Simulation summary

Zn3GeTe in Pmmm
functional: PBE+SOC
electronic density of states near the Fermi level (within about 0.2 eV): 0.283 states/eV per atom

La₂PbS₄ in I4̄2d, (110) biaxial strain, ε = -0.8%
functional: GGA-PBEsol
strain along the (110) plane normal: 0.830 %

CaMg₁₄Nb in P6̄m2
functional: r2SCAN meta-GGA
electronic density of states near the Fermi level (within about 0.4 eV): 0.562 states/eV per atom

AlRe₃ in Fm3̄m
functional: r2SCAN meta-GGA
remark: doubtful
electronic DOS g(EF): 0.752 states/eV per atom
Fermi-surface average of vF: 3.683 10⁵ m/s

Sn₄Ge₇Si in P3m1, +2.25% shear deformation between [0001] and [112̄0]
functional: r2SCAN meta-GGA
⟨dNN⟩: 2.523 Å
distance from tin to the closest atom in its first coordination shell: 2.583 Å
longest center-to-vertex distance in the Sn coordination polyhedron: 2.837 Å

ZrV₂TaSi₈ in C222
functional: WC
electronic density of states near the Fermi level (within about 0.4 eV): 0.368 states/eV per atom

WS₂, ultrathin sheet, isotropic in-plane strain of +1.5%
functional: HSE06 hybrid DFT
theoretical bandgap: 2.28 eV

SnO2 in P3121
functional: rSCAN
V/N: 16.6 Å^3/atom
measured: SnO2 (P42/mnm): volume 11.91 Å³/atom (diffraction)